{"compound": "Al2SeS", "space_group": "P63mc", "method": "PBE+D3(BJ)", "bulk modulus B0 [GPa]": 33}
{"compound": "Ti2MoNbSi4", "space_group": "Pmm2", "method": "DFT-PBE", "D(E) averaged from about 0.2 eV below to about 0.2 eV above EF [states/eV per atom]": 0.490}
{"compound": "Zn5Cd2O7", "space_group": "R3m", "method": "PBE+D2", "remark": "doubtful: the gap is so narrow that the bands may be crossed or inverted", "computed direct band gap [eV]": 0.089}
{"compound": "anatase TiO2", "space_group": "I4_1/amd", "system": "+2% uniaxial deformation along [001]", "method": "DFT (LDA)", "energy difference ΔE with respect to the unstrained lattice [meV per atom]": 1.327, "uniaxial stress (+ tensile, − compressive) [GPa]": 2.095}
{"compound": "BiInCu3Ni3", "space_group": "Pm", "method": "SevenNet-l3i5 (machine-learned potential)", "remark": "doubtful: it relaxed to a cell whose proportions differ from the given one's by over 8%", "shear modulus (VRH average) [GPa]": 24.65, "Young's modulus (Voigt–Reuss–Hill average) [GPa]": 68.79}
{"compound": "NaIO2Cl2", "space_group": "Cmcm", "method": "DFT (LDA)", "remark": "doubtful: it includes the strain energy of another functional's geometry", "formation energy per atom [eV per atom]": -1.06}
{"compound": "TiHfSr2O6", "space_group": "I4/m", "system": "-1% uniaxial deformation along [110]", "method": "DFT-PBE", "energy difference ΔE with respect to the unstrained lattice [meV per atom]": 1.128, "uniaxial stress (+ tensile, − compressive) [GPa]": -2.593}
{"compound": "TiPbBa2O6", "space_group": "Fm-3m", "method": "MACE-MPA-0 (machine-learned potential)", "lowest zone-centre optic mode frequency (negative when imaginary) [cm-1]": 47.33}
{"compound": "Pt3PdSi4", "space_group": "Pm", "method": "DFT-PBE", "formation energy per atom [eV per atom]": -0.64}
{"compound": "CrRb2F6", "space_group": "Fm-3m", "method": "MACE-MPA-0 (machine-learned potential)", "volume [Å^3/atom]": 20.6, "experiment": "volume = 17.20 Å³/atom (diffraction)"}
{"compound": "MoWN2", "space_group": "P-3m1", "system": "[0001], [1-100] shear strain component = +1.5%", "method": "DFT-PBE", "computed energy band gap [eV]": 0.00}
{"compound": "Zn3Al2S6", "space_group": "R3", "method": "LAK", "remark": "doubtful: it includes the strain energy of another functional's geometry", "formation energy per atom [eV per atom]": -1.19}
{"compound": "CrWTaC", "space_group": "P-3m1", "system": "+2.4% axial strain along [0001] at fixed cross-section", "method": "vdW-DF-cx", "D(E) averaged from about 0.2 eV below to about 0.2 eV above EF [states/eV per atom]": 0.869}
{"compound": "HfAl2BaO6", "space_group": "P4/mmm", "method": "HSE06@PBE", "computed direct band gap [eV]": 4.365}
{"compound": "Cd4Hg2S3Se3", "space_group": "P3m1", "method": "DFT-PBE", "remark": "doubtful: it includes the strain energy of another functional's geometry", "formation energy per atom [eV per atom]": -0.50}
{"compound": "Ge3SiO8", "space_group": "Cmmm", "method": "PET-OMAD-S (machine-learned potential)", "volume [Å^3/atom]": 9.0}
{"compound": "Zr4C3N", "space_group": "R-3m", "method": "DFT-PBEsol", "D(E) averaged from about 0.2 eV below to about 0.2 eV above EF [states/eV per atom]": 0.171}
{"compound": "Pd4PtCo4Fe3", "space_group": "Pmm2", "system": "-2.25% (010) biaxial strain, out-of-plane dimension fixed", "method": "vdW-DF2", "computed energy band gap [eV]": 0.00}
{"compound": "AlSb", "space_group": "F-43m", "system": "under biaxial strain of +0.8% in the (001) plane", "method": "GW (G0W0@PBE)", "computed direct band gap [eV]": 2.233, "experiment": "unstrained AlSb (F-43m): smallest direct gap = 2.27 eV (300 K)"}
{"compound": "SnSi3Ge4", "space_group": "Cm", "system": "+1.5% (100) biaxial strain, out-of-plane dimension fixed", "method": "DFT-PBEsol", "D(E) averaged from about 0.2 eV below to about 0.2 eV above EF [states/eV per atom]": 0.050, "energy difference ΔE with respect to the unstrained lattice [meV per atom]": 5.420, "average in-plane normal stress (+ tensile, − compressive) [GPa]": 2.486}
{"compound": "tetragonal TiBaO3", "system": "-1% uniaxial deformation along [100]", "method": "rigid-ion Morse (force field)", "remark": "doubtful", "volume [Å^3/atom]": 12.8, "experiment": "unstrained TiBaO3 (P4mm): volume = 12.86 Å³/atom (diffraction)"}
{"compound": "AlAg5Sc2", "space_group": "R-3m", "system": "-3% uniaxial deformation along [11-20]", "method": "DFT-PBE", "D(E) averaged from about 0.2 eV below to about 0.2 eV above EF [states/eV per atom]": 0.608, "energy difference ΔE with respect to the unstrained lattice [meV per atom]": 1.912, "uniaxial stress (+ tensile, − compressive) [GPa]": -0.736}
{"compound": "L12 NbRu3", "space_group": "Pm-3m", "system": "at 10 GPa", "method": "optB88-vdW", "remark": "without LO-TO splitting", "highest optical phonon frequency at Γ [cm-1]": 218}
{"compound": "TcReO6", "space_group": "P4/mmm", "method": "optB88-vdW", "bulk modulus B0 [GPa]": 230}